Calculated properties

Q: What does CHGNet 0.3.0 (machine-learned potential) give for hafnium(IV) oxide (HfO2) (P42/nmc, No. 137) (remark: without LO-TO splitting)?
A: The ω_max(Γ) is 654 cm⁻¹.
Experiment gives HfO2 (P21/c) a highest zone-centre phonon of 773 cm⁻¹ (Raman scattering).